First-principles data

## Lu-In compound LuIn<sub>2</sub> (space group P6/mmm)
PBEsol results
maximum zone-centre phonon frequency ω<sub>max</sub> of the modelled cell: 170.1 cm-1

## La-Y compound LaY<sub>4</sub> (space group R-3m)
r2SCAN results
lattice parameter a: 3.642 Å
cell parameter along the c axis: 44.30 Å
ρ: 4.842 g/cc
mean nearest-neighbor separation: 3.597 Å
shortest interatomic distance involving Y: 3.586 Å

## C<sub>4</sub>H<sub>5</sub>F<sub>3</sub>O<sub>3</sub> (space group P-1), at 6 GPa
TPSSh results
theoretical direct band gap: 6.158 eV

## Hf4MnRu (space group Pmmn)
r2SCAN results
ρ: 13.26 g/cc
mean nearest-neighbor separation: 2.665 Å
lattice parameter a: 3.247 Å
unit-cell parameter b: 4.736 Å
cell parameter along the c axis: 14.18 Å
average first-shell bond length around the Hf site: 3.056 Å

## lanthanum rhodium cadmium germanide (La<sub>2</sub>RhCd<sub>4</sub>Ge<sub>2</sub>) (space group I4/mmm)
PBEsol results
C<sub>33</sub>: 110.0 GPa
C<sub>44</sub>: 32.51 GPa
Poisson's ratio ν<sub>H</sub> in the Hill approximation: 0.292
isotropic aggregate V<sub>P</sub>: 3.903 km/s
S-wave velocity of the polycrystalline material: 2.116 km/s
elastic Debye temperature θ<sub>D</sub>: 246.3 K

## C<sub>7</sub>H<sub>5</sub>P (space group Pc), +1% uniaxial strain along [010], other dimensions held
r2SCAN0 results
remark: doubtful: the cell may not be fully relaxed
theoretical band gap: 4.6 eV

## Ca<sub>2</sub>TiGeO<sub>6</sub> (space group I4/m)
MS2 results
enthalpy of formation: -2.9 eV per atom

## Ta4CoCu3Al4 (space group Amm2)
EAM (force field) results
remark: without LO-TO splitting
top zone-centre optical mode: 429 cm-1

## barium cerium gold telluride (BaCeAuTe<sub>3</sub>) (space group Cmcm)
PBEsol results
total magnetic moment per atom: 0.2 Bohr magnetons per atom

## double perovskite Ba<sub>2</sub>CuOsO<sub>6</sub>, -4.5% biaxial strain in the (001) plane
HSE06 results
remark: doubtful: the run may have ended in a false, metastable or unconverged electronic or spin state
highest spin magnetic moment among all atomic sites: 1.308 μ_B

## C5H11NO5 (space group Cc), at 6 GPa
DD-r2SCANH results
theoretical direct band gap: 9.009 eV

## Si<sub>3</sub>GeSn<sub>2</sub> (space group P3m1), -3% biaxial strain in the (0001) plane, other dimensions held
LAK results
D(E) averaged from about 0.4 eV below to about 0.4 eV above E<sub>F</sub>: 0.144 states/eV per atom

## ferroelectric orthorhombic ZrO<sub>2</sub>, -3% biaxial strain in the (010) plane
HSE06 results
theoretical band gap: 5.6 eV
observed: unstrained ZrO2 (phase not stated): band gap = 5.7 eV (approximate)

## UO<sub>2</sub>Cl<sub>2</sub> (space group R-3m)
LDA results
remark: doubtful
hole effective mass m<sub>h</sub>* harmonically averaged over directions: 1.852 m₀

## cobalt iron silicide (Co<sub>2</sub>FeSi) (space group Fm-3m), +3% uniaxial strain along [111]
PBEsol results
lattice parameter a: 5.575 Å
ρ: 7.742 g/cc
mean nearest-neighbor separation: 2.393 Å
shortest Fe–X distance (X in the first shell): 2.397 Å
maximum first-shell Fe–neighbour separation r<sub>max</sub>: 2.464 Å
mean transverse strain ε<sub>trans</sub>: -0.702 %
observed: unstrained Co2FeSi (full-Heusler L2_1, Fm-3m): a = 5.66 Å

## C2H6N10S2 (space group P-1), -0.5% biaxial strain in the (001) plane
HSE06+BSE results
binding energy of the lowest zero-momentum exciton: 1.335 eV
E<sub>opt</sub> (first bright exciton): 2.194 eV

## Si<sub>2</sub>HCl<sub>5</sub> (space group P2<sub>1</sub>/c), +2.4% uniaxial strain along [001]
PBE0 results
theoretical direct band gap: 6.925 eV

## yttrium scandium gallium nitride (YScGa<sub>2</sub>N<sub>4</sub>) (space group I-4m2)
HSE06 results
theoretical band gap: 2.6 eV

## lanthanum copper oxide (La<sub>3</sub>Cu<sub>2</sub>O<sub>7</sub>) (space group I4/mmm)
mBEEF results
remark: doubtful: it includes the strain energy of another functional's geometry
enthalpy of formation: -2.6 eV per atom

## scandium aluminum oxide (Sc<sub>9</sub>Al<sub>3</sub>O<sub>2</sub>) (space group P-3m1), -2.4% uniaxial strain along [11-20]
PBEsol results
V/N: 18 Å³ per atom

## sodium beryllium antimonide (NaBe<sub>4</sub>Sb<sub>3</sub>) (space group R-3m)
r2SCAN results
V/N: 20 Å³ per atom

## Ru-Co-Au compound Ru<sub>4</sub>CoAu<sub>4</sub> (space group I4/mmm), -3.6% biaxial strain in the (100) plane
optB88-vdW results
D(E) averaged from about 0.2 eV below to about 0.2 eV above E<sub>F</sub>: 1.167 states/eV per atom
spin polarization P close to the Fermi level: -19.98 %
highest spin magnetic moment among all atomic sites: 1.731 μ_B

## GaMnRh2 (space group P4/mmm)
PBEsol results
ρ: 10.29 g/cc
mean nearest-neighbor separation: 2.588 Å
lattice parameter a: 4.203 Å
cell parameter along the c axis: 3.020 Å
⟨d⟩ from the Ga site to its 8 NNs: 2.588 Å

## HfNbCoSi2 (space group I-4m2)
MACE-MPA-0 (machine-learned potential) results
remark: without LO-TO splitting
top zone-centre optical mode: 547 cm-1